Computed values

PdCu7In4 (P-3m1), +0.5% uniaxial strain along [11-20]
functional: DFT-PBEsol
volume: 14.8 Å³/atom

wurtzite BeSe, +1.5% biaxial strain in the (0001) plane
functional: DFT-r2SCAN
volume: 17.7 Å³/atom

monoclinic Ga2O3
functional: PET-OMAD-S (machine-learned potential)
volume: 10.6 Å³/atom
measured: volume = 10.44 Å³/atom (273 K, diffraction)

ZrSi (P63/mmc)
functional: DFT-PBEsol
volume: 23.9 Å³/atom
measured: ZrSi (Cmcm): volume = 17.49 Å³/atom (diffraction)

RuNi2AgAl4 (R-3m), +3.6% biaxial strain in the (0001) plane
functional: PET-OMat-S (machine-learned potential)
volume: 14.1 Å³/atom

anatase TiO2 (I4_1/amd), at 6 GPa
functional: DFT-r2SCAN
volume: 11.1 Å³/atom
measured: TiO2 (I41/amd) at ambient pressure: volume = 11.35 Å³/atom (298 K, diffraction)

rhombohedral RbScO2 (R-3m)
functional: DFT (LDA)
volume: 13.9 Å³/atom
measured: RbScO2 (P63/mmc): volume = 14.63 Å³/atom (diffraction)

orthorhombic Mn4OF6 (Ccce)
functional: PBE+U
volume: 12.6 Å³/atom